How well do first-principles methods describe Tl5Hg2I4Br5 (I4/mcm)?

Volume. Calculations give 34.44 Å³/atom with r2SCAN+rVV10. In the lab it is 34.62 Å³/atom (293 K, diffraction).